PBEsol predicts that BaAlSi (barium aluminum silicide) [P-6m2] has a density of states N(E) averaged over approximately E_F ± 0.2 eV of 0.582 states/eV per atom, an average v_F of 4.155 10⁵ m/s, a Voigt–Reuss–Hill shear modulus of 38.99 GPa, an E_Hill of 93.46 GPa, a second-order elastic constant C11 of 120.3 GPa and a second-order elastic constant C12 of 35.49 GPa.
r2SCAN gives Ba2ZrPbO6 (barium zirconium lead oxide) [P4/mmm] (uniaxial ε_[001] = +2%, ε_⊥ = 0) an E_strain of 4.861 meV/atom and a uniaxial stress (+ tensile, − compressive) of 4.916 GPa.
PBEsol gives ordered CuIn0.5Ga0.5O2 [P-3m1] (+1.5% uniaxial deformation along [0001]) a lowest optical phonon frequency at Γ (imaginary shown as negative) of 45.58 cm-1.
MACE-MPA-0 (machine-learned potential) gives Ba2IrO4 [I4/mmm] (-1.5% uniaxial strain along [100]) a mean atomic volume of 15.9 Å³/atom.
r²SCAN+D3(BJ) predicts that diamond (carbon) (-0.5% uniaxial deformation along [110]) has a static dielectric constant of 5.8. Experimentally, unstrained C (diamond, Fd-3m) has a static permittivity of 5.6 (293 K).
PBEsol predicts that SiGe5N8 [Pm] (-0.75% uniaxial strain along [001]) (remark: doubtful) has a m_h* (harmonic average over directions) of 7.070 mₑ.
PBEsol gives Fe3CoB4 (iron cobalt boride) [C2221] a mean atomic volume of 7.8 Å³/atom.
r2SCAN gives titanium disilicide [Fm-3m] a lowest optical phonon frequency at Γ (imaginary shown as negative) of 223.6 cm-1.
r2SCAN predicts that Sr2TiRuO6 [P4/mmm] (remark: doubtful) has a spin polarization P close to the Fermi level of -83.79 % and a largest atomic spin magnetic moment of 1.412 Bohr magnetons.
PBE+D3 gives ordered Mg0.25Cd0.25Zn0.5Te [Pm] (biaxial ε_∥ = -2.25%, (001) plane) a calculated min. direct gap of 1.258 eV.
r2SCAN predicts that In2FeF4 (indium iron fluoride) [I4/mmm] has a crystallographic density D_x of 5.130 g/cc, a mean distance to the closest neighbouring atom of 2.277 Å, an a of 4.048 Å, a unit-cell parameter c of 14.28 Å and an average distance from the Fe site to its 6 nearest neighbors of 2.047 Å.
r2SCAN gives Sn2Si3 [Cm] an a of 13.72 Å, a cell length b of 4.141 Å, a unit-cell parameter c of 10.23 Å, a crystallographic density D_x of 4.205 g/cc, a mean distance to the closest neighbouring atom of 2.482 Å and a cell angle beta (conventional cell) of 119.1 degrees.
GW (G₀W₀@LDA) gives stishovite (SiO2) [P42/mnm] (+2.25% shear strain between [001] and [110]) a calculated min. direct gap of 8.254 eV. Experiment gives unstrained SiO2 (P42/mnm) an optical gap of 8.75 eV (single crystal, 290 K, optical absorption threshold).
PBEsol gives ordered Mg0.5Zn0.5O [P3m1] (-3% uniaxial deformation along [11-20]) a lowest optical phonon frequency at Γ (imaginary shown as negative) of 122.3 cm-1, an average ε_∞ of 3.793 and a directionally averaged long-wavelength refractive index of 1.948.
PBE gives the W-Mo compound W6Mo [Fmmm] a calculated bandgap energy of 0.00 eV.
PBE+D3(BJ) predicts that the Sr-In-Bi compound SrInBi [P63/mmc] (remark: doubtful: it includes the strain energy of another functional's geometry) has an E_form of -0.48 eV atom⁻¹.
PBE predicts that orthorhombic nickel germanide [Pnma] (shear strain of +1.5% between the [100] and [010] directions) has a density of states N(E) averaged over approximately E_F ± 0.2 eV of 0.326 states/eV per atom, an E_strain of 1.003 meV/atom and a shear stress component of 1.560 GPa.
PBE gives Ba3Hf2Te7 (barium hafnium telluride) [I4/mmm] a density of states N(E) averaged over approximately E_F ± 0.4 eV of 0.156 states/eV per atom.
PET-OMAD-S (machine-learned potential) gives HfSnO4 [Cmmm] (-1.2% uniaxial strain along [100]) (remark: without LO-TO splitting) a highest phonon wavenumber at q = 0 (without LO–TO splitting) of 761 cm-1.
LDA predicts that hexagonal iron selenide has a net spin moment of 1.09 Bohr magnetons per atom.
PBE predicts that ordered Cd0.75Zn0.25Te0.5Se0.5 [Cmm2] (biaxial ε_∥ = +1%, (010) plane) has an effective mass of electrons of 0.05 mₑ.
PBE predicts that ordered BaHf0.5Zr0.5O3 [Fm-3m] (+1.5% uniaxial deformation along [110]) has a mean atomic volume of 15.1 Å³/atom.
r²SCAN+rVV10 predicts that Al3As2Sb [Imm2] (remark: doubtful) has a m_h* (harmonic average over directions) of 0.247 mₑ.
MACE-MPA-0 (machine-learned potential) predicts that HfWC2 [P4/mmm] has an E_form of -0.42 eV atom⁻¹.